B<sub>2</sub>AlN<sub>3</sub> (space group No. 156) was studied in MACE-MPA-0 (machine-learned potential), where its E<sub>form</sub> equals -0.95 eV atom⁻¹.

SnSiO<sub>4</sub> (space group No. 3) was studied in DFT-r2SCAN, where its theoretical minimum vertical band gap equals 2.826 eV.

Sr<sub>2</sub>ZrSnO<sub>6</sub> (space group No. 225) was studied in rigid-ion Morse (force field), where its V/N equals 13.9 Å³/atom.

A nanosheet of ZrTiS<sub>2</sub>Se<sub>2</sub> (uniaxial Δa/a<sub>0</sub> = +0.5%, with a the shortest lattice vector) was studied in DFT-r2SCAN, where its theoretical minimum vertical band gap equals 0.469 eV.

MnCoPdNi (space group No. 25) (+2% (010) biaxial strain) was studied in DFT-PBEsol, where its V/N equals 12.4 Å³/atom.

WSTe (space group No. 187) (P3m1 configuration, 30% heteroatomic pairs) was studied in PBE+D3(BJ), where its V/N equals 20.5 Å³/atom.

CrTaTe4 (space group P2/m) (+2% [010] uniaxial strain, lateral dimensions fixed) was studied in rev-vdW-DF2, where its net spin moment equals 0.43 Bohr magnetons per atom.

Within DFT-r2SCAN, Y2GeSiO7 (space group Cm) is found to have a m<sub>e</sub>* of 0.48 m₀.

Within PET-OMAD-S+D3(BJ) (machine-learned potential), monoclinic Ag<sub>2</sub>CO<sub>3</sub> ((100) plane strained biaxially by +4.5%, remaining dimensions unchanged) is found to have an energy difference ΔE with respect to the unstrained lattice of 33.63 meV atom⁻¹ and an average in-plane stress (tensile positive) of 8.455 GPa.

HfTaC<sub>2</sub> (space group No. 166) was studied in DFT-PBE, where its V/N equals 11.8 Å³/atom.

HfVN<sub>2</sub> (space group No. 47) was studied in SevenNet-0 (machine-learned potential), where its bulk elastic modulus equals 287 GPa.

Cs2LiBiBr6 (space group Fm-3m) (+0.5% uniaxial strain along [111]) was studied in DFT-PBEsol, where its directionally averaged hole effective mass (harmonic mean) equals 1.436 m₀, its energy difference ΔE with respect to the unstrained lattice equals 0.055 meV atom⁻¹ and its axial stress under uniaxial loading (tensile positive) equals 0.122 GPa.

Within DFT-PBE, Mg<sub>6</sub>SiSnGe (space group No. 44) ((010) plane strained biaxially by +2.4%, remaining dimensions unchanged) is found to have an average nearest-neighbor distance of 2.827 Å, a minimum distance from Ge to its nearest neighbors of 2.829 Å and a longest Ge bond length in the first coordination shell of 2.861 Å.

Rb2AuInI6 (space group P4/mmm) (on the lattice of Cs2AuInI6) was studied in DFT-PBE, where its average nearest-neighbor distance equals 3.187 Å and its average of the 12 shortest interatomic distances from the Rb site equals 4.255 Å.

Within PET-OMat-S (machine-learned potential), Hf<sub>2</sub>Zr<sub>3</sub>N<sub>5</sub> (space group No. 139) is found to have a polycrystalline shear modulus in the Voigt-Reuss-Hill approximation of 130.9 GPa, a Hill-averaged Young's modulus of 333.0 GPa, an elastic stiffness constant C<sub>11</sub> of 408.7 GPa, an elastic stiffness constant C<sub>12</sub> of 204.4 GPa, an elastic stiffness constant C<sub>13</sub> of 116.0 GPa and an elastic stiffness constant C<sub>33</sub> of 501.3 GPa.

Within DFT-r2SCAN, MnNiCl4 (space group Cmmm) is found to have a maximum atom-resolved spin moment of 4.459 μB.

Within PET-OMat-S (machine-learned potential), rocksalt BP is found to have an E<sub>form</sub> of 0.61 eV atom⁻¹. Measurements on BP (cubic, F-43m) find a formation enthalpy of -27.6 kcal/mol, or -0.598 eV/atom (298 K).

A sheet of As4P3Br3 was studied in revTPSS, where its theoretical minimum vertical band gap equals 1.025 eV.

Within MS2, Al<sub>3</sub>GaO<sub>6</sub> (space group No. 146) (+2% (0001) biaxial strain) is found to have a m<sub>e</sub>* of 0.35 m₀.

Within DFT (LDA), LiAuSb (space group P42/mmc) is found to have a crystallographic density D<sub>x</sub> of 8.584 g cm⁻³ and an average nearest-neighbor distance of 2.738 Å.

Within Vashishta (force field), β-SiC (remark: without LO-TO splitting) is found to have an ω<sub>max</sub>(Γ) of 892 cm^-1. Measurements on it find a highest zone-centre phonon of 797.5 cm⁻¹ (3C (zinc blende), 292 K, FTIR reflectance).

BAlAsBi (space group R3m) was studied in DFT-PBEsol, where its lowest optical phonon frequency at Γ (imaginary shown as negative) equals 64.32 cm^-1.

Pb<sub>2</sub>BiTaO<sub>6</sub> (space group No. 25) was studied in rVV10, where its V/N equals 17.3 Å³/atom.

Within DFT (LDA), WMoS<sub>4</sub> (space group No. 164) is found to have a theoretical minimum vertical band gap of 1.494 eV. In experiments on Mo0.5W0.5S2 (alloy, P63/mmc), the smallest direct gap is 1.86 eV (300 K, A exciton transition energy, exciton binding not added).

CuCrS<sub>2</sub> (space group No. 166) (-3% uniaxial strain parallel to [0001]) was studied in TPSS, where its net spin moment equals 0.00 Bohr magnetons per atom.

Within optB86b-vdW, SnC<sub>2</sub>O<sub>6</sub> (space group No. 21) is found to have a theoretical band gap of 2.37 eV.

Within Stillinger-Weber (force field), wurtzite ZnS (space group No. 186) (+0.75% (10-10) biaxial strain) is found to have an energy difference ΔE with respect to the unstrained lattice of 0.650 meV atom⁻¹ and an average in-plane stress (tensile positive) of 0.680 GPa.

P<sub>2</sub>Se<sub>3</sub> (space group No. 166) was studied in r2SCAN+rVV10, where its V/N equals 20.9 Å³/atom.

Within HSE06@PBE, a nanosheet of GeP (-1.2% in-plane biaxial strain) is found to have an IP of 5.88 eV.

Within r2SCAN+rVV10, Sc<sub>2</sub>GeSiO<sub>7</sub> (space group No. 8) (-1.6% (001) biaxial strain) (remark: doubtful) is found to have a directionally averaged hole effective mass (harmonic mean) of 2.895 m₀.

CaZrTa<sub>2</sub>O<sub>8</sub> (space group No. 5) was studied in MACE-MPA-0 (machine-learned potential), where its E<sub>form</sub> equals -3.22 eV atom⁻¹.

Within DFT (LDA), β-GaSe (under 1.5 GPa) is found to have a V/N of 22.6 Å³/atom. Measurements on GaSe (P63/mmc) at ambient pressure find a volume of 24.13 Å³/atom (diffraction).